Calculated properties

When cubic perovskite CaRuO3 (at p = 2.5 GPa) is calculated with PBEsol, the lattice constant a is 3.847 Å, the density is 5.518 g/cm³, the mean distance to the nearest neighbour is 2.083 Å and the mean distance from the Ru site to its 6 nearest neighbours is 1.923 Å. When rhombohedral KNbO3 [R3m] is calculated with PBE, the lattice constant a is 5.733 Å, the lattice constant c is 7.057 Å, the density is 4.465 g/cm³ and the mean distance to the nearest neighbour is 2.071 Å. Experiment gives KNbO3 (perovskite type) a density of 4.62 g/cm³ (X-ray cell volume). When W5Ge4Si6 [Cm] (biaxially strained by +2% in the (001) plane) is calculated with PBEsol, the lattice constant a is 12.83 Å, the lattice constant b is 3.310 Å, the lattice constant c is 10.19 Å, the density is 10.58 g/cm³, the mean distance to the nearest neighbour is 2.618 Å and the shortest distance from Ge to its first shell of neighbours is 2.612 Å. When IrNi2Au [Pmmm] (at p = 4.5 GPa) is calculated with PBE, the lattice constant a is 2.722 Å, the lattice constant b is 3.535 Å, the lattice constant c is 5.538 Å, the density is 15.79 g/cm³, the mean distance to the nearest neighbour is 2.567 Å and the shortest distance from Ir to its first shell of neighbours is 2.559 Å. When KLiH2Te2 [Pm] (-0.8% [001] uniaxial strain) is calculated with PBE, the lattice constant a is 4.808 Å, the lattice constant b is 5.232 Å, the lattice constant c is 7.114 Å, the density is 2.915 g/cm³, the mean distance to the nearest neighbour is 2.026 Å and the shortest distance from Li to its first shell of neighbours is 2.341 Å. When In2Ga2P3As [R3m] (+1.5% [0001] uniaxial strain) is calculated with r²SCAN, the lattice constant a is 4.033 Å, the lattice constant c is 40.52 Å, the density is 4.686 g/cm³, the mean distance to the nearest neighbour is 2.452 Å, the shortest distance from In to its first shell of neighbours is 2.517 Å and the longest distance from In to its first shell of neighbours is 2.641 Å. When Mn6Au8Zn15 [Fm-3m] is calculated with PBE, the lattice constant a is 12.38 Å. When HfTiS4 [P-4m2] is calculated with PBE, the lattice constant a is 4.302 Å, the lattice constant c is 6.294 Å, the density is 5.055 g/cm³ and the mean distance to the nearest neighbour is 2.477 Å. We ran PBEsol on a sheet of MoSeTe and found that its lattice constant a is 3.305 Å, its lattice constant b is 6.005 Å, its mean distance to the nearest neighbour is 2.615 Å and its height between the outermost atoms is 4.152 Å. We ran PBEsol on Cs4LiFeBr8 [P4/mmm] and found that its lattice constant a is 7.972 Å, its lattice constant c is 9.383 Å, its density is 3.436 g/cm³, its mean distance to the nearest neighbour is 2.777 Å, its shortest distance from Fe to its first shell of neighbours is 2.342 Å and its longest distance from Fe to its first shell of neighbours is 2.342 Å. We ran r2SCAN+D3(BJ) on CuGaI4 [P2/m] and found that its lattice constant a is 6.710 Å, its lattice constant b is 4.018 Å, its lattice constant c is 6.905 Å, its density is 5.716 g/cm³, its mean distance to the nearest neighbour is 2.787 Å and its β of the conventional cell is 90.22 °. We ran PBE on LiCuS [P63/mmc] (biaxially strained by +3% in the (0001) plane) and found that its lattice constant a is 3.994 Å, its lattice constant c is 6.781 Å, its density is 3.635 g/cm³, its mean distance to the nearest neighbour is 2.491 Å, its shortest distance from S to its first shell of neighbours is 2.306 Å and its longest distance from S to its first shell of neighbours is 2.306 Å. When HfNbN2 [Cm] (biaxially strained by -1% in the (001) plane) is calculated with r²SCAN, the lattice constant a is 16.19 Å, the lattice constant b is 3.110 Å, the lattice constant c is 5.620 Å, the density is 11.22 g/cm³, the mean distance to the nearest neighbour is 2.194 Å and the shortest distance from N to its first shell of neighbours is 2.161 Å. We ran r²SCAN on TaW6 [C2/m] (biaxially strained by -3.6% in the (001) plane) and found that its lattice constant a is 9.716 Å, its lattice constant b is 3.068 Å, its lattice constant c is 7.343 Å, its density is 19.66 g/cm³, its mean distance to the nearest neighbour is 2.677 Å and its shortest distance from W to its first shell of neighbours is 2.667 Å. When Dy3Ni2Si3 [Cmcm] is calculated with PBE, the lattice constant a is 4.147 Å, the lattice constant b is 10.13 Å and the lattice constant c is 13.86 Å. When Ni3Au2Cd3 [Pmmm] is calculated with PBE, the lattice constant a is 3.902 Å, the lattice constant b is 4.043 Å, the lattice constant c is 8.130 Å, the density is 11.75 g/cm³, the mean distance to the nearest neighbour is 2.751 Å and the shortest distance from Ni to its first shell of neighbours is 2.722 Å. When pyrochlore Gd2Sn2O7 is calculated with PBE+U, the lattice constant a is 10.59 Å. Experimentally, it has a = 10.46 Å (pyrochlore). We ran PBE on Hf2ZrTaSi4 [Pmmm] (at p = 12 GPa) and found that its lattice constant a is 3.757 Å, its lattice constant b is 4.531 Å, its lattice constant c is 7.494 Å, its density is 9.652 g/cm³, its mean distance to the nearest neighbour is 2.647 Å and its mean distance from the Zr site to its 12 nearest neighbours is 2.838 Å. We ran r²SCAN on BaSrHf2O6 [Imm2] (at p = 10 GPa) and found that its lattice constant a is 5.745 Å, its lattice constant b is 8.082 Å, its lattice constant c is 5.775 Å, its density is 8.397 g/cm³, its mean distance to the nearest neighbour is 2.151 Å and its longest distance from Ba to its first shell of neighbours is 3.161 Å. When CrF3 [R-3c] is calculated with PBEsol, the lattice constant a is 4.934 Å, the lattice constant c is 13.20 Å, the density is 3.901 g/cm³, the mean distance to the nearest neighbour is 1.906 Å, the shortest distance from F to its first shell of neighbours is 1.906 Å and the longest distance from F to its first shell of neighbours is 1.906 Å. Experiment gives it a = 4.989, c = 13.219 Å (VF3 type) and a density of 3.8 g/cm³ (rhombohedral). We ran PBEsol on 2H-GaSb (at p = 3 GPa) and found that its lattice constant a is 4.232 Å, its lattice constant c is 6.979 Å, its density is 5.875 g/cm³, its mean distance to the nearest neighbour is 2.597 Å, its shortest distance from Sb to its first shell of neighbours is 2.597 Å and its longest distance from Sb to its first shell of neighbours is 2.608 Å. When GaSb (zincblende, F-43m) at ambient pressure is measured, the density is 5.62 g/cm³. When Bi8Te9 [R-3m] is calculated with PBE+D3(BJ), the lattice constant a is 4.411 Å, the lattice constant c is 102.1 Å, the density is 8.167 g/cm³, the mean distance to the nearest neighbour is 3.101 Å, the shortest distance from Bi to its first shell of neighbours is 3.053 Å and the longest distance from Bi to its first shell of neighbours is 3.250 Å. Measurements on it find a = 4.425 Å (powder XRD). We ran LDA on SnSiO4 [P-3m1] and found that its lattice constant a is 5.517 Å, its lattice constant c is 9.824 Å, its density is 2.703 g/cm³ and its mean distance to the nearest neighbour is 1.723 Å. We ran PBEsol on Dion–Jacobson layered perovskite CsLaNb2O7 (+2.25% [001] uniaxial strain) and found that its lattice constant a is 3.863 Å, its lattice constant c is 11.50 Å, its density is 5.511 g/cm³, its mean distance to the nearest neighbour is 2.105 Å, its shortest distance from La to its first shell of neighbours is 2.674 Å and its longest distance from La to its first shell of neighbours is 2.732 Å. Experimentally, unstrained CsLaNb2O7 (P4/mmm) has a = 3.908, c = 11.16 Å (296 K, diffraction). We ran LDA on InAlO3 [Imma] (at p = 9 GPa) and found that its lattice constant a is 5.135 Å, its lattice constant b is 7.290 Å, its lattice constant c is 4.975 Å, its density is 6.769 g/cm³, its mean distance to the nearest neighbour is 1.896 Å and its mean distance from the In site to its 12 nearest neighbours is 2.573 Å. We ran PBE on Fe3GaBi [R-3m] (biaxially strained by -0.8% in the (0001) plane) and found that its lattice constant a is 5.321 Å, its lattice constant c is 18.70 Å, its density is 9.695 g/cm³, its mean distance to the nearest neighbour is 2.571 Å, its shortest distance from Bi to its first shell of neighbours is 2.699 Å and its longest distance from Bi to its first shell of neighbours is 3.500 Å. We ran PBEsol on BaAg2As2 [I4/mmm] (at p = 20 GPa) and found that its lattice constant a is 4.199 Å, its lattice constant c is 10.60 Å, its density is 8.935 g/cm³, its mean distance to the nearest neighbour is 2.629 Å and its mean distance from the Ag site to its 4 nearest neighbours is 2.545 Å. When ZrTiI8 [C2] (biaxially strained by -0.5% in the (100) plane) is calculated with r2SCAN+D3(BJ), the lattice constant a is 13.56 Å, the lattice constant b is 8.234 Å, the lattice constant c is 6.986 Å, the density is 4.915 g/cm³, the mean distance to the nearest neighbour is 2.716 Å and the shortest distance from I to its first shell of neighbours is 2.574 Å. When Sn2GeSi3N8 [Pm] (biaxially strained by +1.5% in the (001) plane) is calculated with PBEsol, the lattice constant a is 8.037 Å, the lattice constant b is 3.142 Å, the lattice constant c is 7.960 Å, the density is 4.733 g/cm³, the mean distance to the nearest neighbour is 1.805 Å and the shortest distance from Ge to its first shell of neighbours is 1.811 Å. We ran PBE on SnHf5N8 [R-3m] and found that its lattice constant a is 6.455 Å, its lattice constant c is 15.60 Å, its density is 9.944 g/cm³, its mean distance to the nearest neighbour is 2.115 Å, its shortest distance from Hf to its first shell of neighbours is 2.064 Å and its longest distance from Hf to its first shell of neighbours is 2.206 Å. When PdAg3Au2Sn2 [Pm] (biaxially strained by -0.5% in the (010) plane) is calculated with PBE, the lattice constant a is 5.147 Å, the lattice constant b is 4.833 Å, the lattice constant c is 6.040 Å, the density is 11.73 g/cm³, the mean distance to the nearest neighbour is 2.921 Å and the shortest distance from Ag to its first shell of neighbours is 2.893 Å. We ran PBE on Hf2V [P-3m1] and found that its lattice constant a is 3.143 Å, its lattice constant c is 13.80 Å, its density is 11.47 g/cm³, its mean distance to the nearest neighbour is 2.802 Å, its shortest distance from Hf to its first shell of neighbours is 2.847 Å and its longest distance from Hf to its first shell of neighbours is 3.188 Å.